Simulation summary

- BaGa₂Ge₂O₈ (P2₁/c): r2SCANh volume per atom 15.7 Å3/atom; vs experiment: volume 15.61 Å³/atom (diffraction)
- uranium tetraboride (UB₄) (P4/mbm): vdW-DF3-opt2 volume per atom 9.7 Å3/atom; vs experiment: volume 9.96 Å³/atom (diffraction)
- CuAl2-type iron digermanide: revPBE volume per atom 14.7 Å3/atom
- uranium ruthenium silicide URu₂Si₂ (I4/mmm): optB88-vdW volume per atom 16.6 Å3/atom; vs experiment: volume 16.37 Å³/atom (diffraction)
- ferberite (FeWO4) (P2/c): r2SCAN+rVV10 volume per atom 10.9 Å3/atom; vs experiment: volume 11.31 Å³/atom (diffraction)
- CsCl-type LuPd (Pm3̄m): PBE0 volume per atom 20.4 Å3/atom; vs experiment: volume 20.04 Å³/atom (diffraction)
- K₃Ta₂AsS₁₁ (Cc): optB88-vdW volume per atom 24.7 Å3/atom; vs experiment: volume 24.22 Å³/atom (100 K, diffraction)
- full-Heusler Ni₂NbSn: rev-vdW-DF2 volume per atom 14.6 Å3/atom; vs experiment: volume 14.74 Å³/atom (diffraction)
- alpha-SnSe (Pnma): vdW-DF3-opt2 volume per atom 27.0 Å3/atom; vs experiment: SnSe (Fm-3m): volume 27.27 Å³/atom (diffraction)
- cesium mercury tin selenide Cs₂HgSn₃Se₈ (P2₁2₁2₁): DFT (PBE) volume per atom 37.8 Å3/atom; vs experiment: volume 33.20 Å³/atom (293 K, diffraction)
- NaCrSi2O6 (C2/c): r2SCAN+rVV10 volume per atom 10.4 Å3/atom; vs experiment: volume 10.47 Å³/atom (diffraction)
- Li₂In₂GeSe₆ (Cc): MS2 volume per atom 26.1 Å3/atom; vs experiment: volume 25.68 Å³/atom (296 K, diffraction)